Computed values

SevenNet-0 (machine-learned potential) gives Nb1 O6 Pb2 Ta1 in P4/mmm, no. 123 a bulk modulus of 163 GPa.
SevenNet-0 (machine-learned potential) gives Ag5 Co6 Ru3 in P3m1, no. 156 a bulk modulus of 144 GPa.
PBEsol gives Ge5 Si3 Sn2 in I-4m2, no. 119 a bulk modulus of 68 GPa.
SevenNet-0 (machine-learned potential) gives Mn4N in Pm-3m a bulk modulus of 245 GPa.
PET-OMAD-S (machine-learned potential) predicts that As1 In5 Sb4 in R3m, no. 160 has a bulk modulus of 43 GPa.
MACE-MPA-0 (machine-learned potential) gives Ag3 Ta1 in Pm-3m, no. 221 a bulk modulus of 116 GPa.
PET-OMat-S (machine-learned potential) gives Al2 Cu1 Ti1 in R3m, no. 160 a bulk modulus of 101 GPa.
MEAM (force field) gives Fe7Co in P2/m a bulk modulus of 183 GPa.
PET-MAD-S 1.6 (machine-learned potential) gives As1 Ba2 Li2 P1 in Pmm2, no. 25 a bulk modulus of 37 GPa.
SevenNet-0 (machine-learned potential) predicts that Nb2 Se5 in Pmmn, no. 59 has a bulk modulus of 55 GPa.
GFN1-xTB (tight binding) predicts that C6 Si5 Sn1 in P3m1, no. 156 has a bulk modulus of 201 GPa.
r²SCAN predicts that rock-salt NbC has a bulk modulus of 311 GPa. In the lab, it shows a bulk modulus of 320 GPa (298 K, isothermal).
PBEsol gives B20 CoSi a bulk modulus of 242 GPa. In the lab, it shows a bulk modulus of 207 GPa.
CHGNet 0.3.0 (machine-learned potential) predicts that Mn6O in P-31m (remark: doubtful: it relaxed to a cell whose proportions differ from the given one's by over 8%) has a bulk modulus of 212 GPa.
LDA gives Co1 Ge2 Pt1 in P2_1, no. 4 a bulk modulus of 151 GPa.
PET-OMat-S (machine-learned potential) predicts that SnSi4Ge5 in I-4 has a bulk modulus of 65 GPa.